demicheleite-(I) (BiSI) (space group Pnma), neutral S interstitial, 24-atom supercell, referenced to the pure elements
functional: r²SCAN+D3(BJ)
formation energy: 1.25 eV

rhombohedral perovskite AlBiO3
functional: HSE06 hybrid DFT
volume: 11.1 Å³ per atom

Ni2LaGeSb (space group P4/nmm)
functional: PET-OMat-S (machine-learned potential)
shear modulus (Hill average): 33.31 GPa
Young's modulus (Hill average): 90.18 GPa
elastic constant C11: 172.4 GPa
elastic constant C12: 60.22 GPa
elastic constant C13: 75.61 GPa
elastic constant C33: 157.6 GPa

AgTi2Zr3 (space group P4/mmm), (110) surface plane, 8.7 Å thin film
functional: r2SCAN meta-GGA
density of states within about 0.2 eV of the Fermi level: 1.385 states/eV per atom

Al10MoW (space group P312), Zn incorporated on the Al sublattice (site 1 of 5), 1 in every 30 substituted
functional: PET-OMat-S (machine-learned potential)
substitution energy: 0.59 eV

sphalerite-type CdSe, Hg incorporated on the Cd sublattice, 1 in every 16 substituted
functional: TPSSh
theoretical widest gap near the Fermi level: 1.237 eV
theoretical gap between filled and empty levels: 1.237 eV
observed: undoped CdSe (zincblende, F-43m): band gap 1.7 eV (300 K)

Fe8Zr2SiGe3 (space group Amm2)
functional: DFT (PBEsol)
density of states within about 0.4 eV of the Fermi level: 0.928 states/eV per atom
spin polarisation near the Fermi level: -0.45 %
shear modulus (Hill average): 95.40 GPa
Young's modulus (Hill average): 247.6 GPa
highest zone-centre vibration of the computed cell: 441.5 cm⁻¹
largest spin moment on one atom: 1.038 μB

GaTa3C (space group Cmcm)
functional: r2SCAN meta-GGA
density of states within about 0.4 eV of the Fermi level: 0.351 states/eV per atom

Ag2RhZr (space group I4/mmm), (100) surface plane, 3.8 Å thin film
functional: DFT (PBEsol)
work function: 4.12 eV

Sc2SbBi (space group R-3m)
functional: BEEF-vdW
density of states within about 0.4 eV of the Fermi level: 0.222 states/eV per atom

Zn5MgO6 (space group C2/m)
functional: r²SCAN+D4
theoretical band gap: 2.01 eV

Bi3PtBa (space group Pmn2_1), (010) surface plane, 13.1 Å thin film
functional: HSE06 hybrid DFT
work function: 3.22 eV

β-MoZnO4, Re incorporated on the Zn sublattice, 1 in every 4 substituted
functional: DSH
remark: doubtful
theoretical widest gap near the Fermi level: 1.816 eV
observed: MoZnO4 (P2/c): optical gap 3.17 eV (at an unstated temperature, by optical absorption, on a powder of microcrystals)

GaAg2Sr2 (space group C2/c)
functional: HISS
theoretical band gap: 0.00 eV

Sn3InAg (space group C2/m), (001) surface plane, 5.8 Å thin film
functional: DFT (PBEsol)
surface energy: 0.43 J/m²

PtCoSe4 (space group P2/m), two-dimensional crystal, layer count 3
functional: HSE06 hybrid DFT
work function: 5.94 eV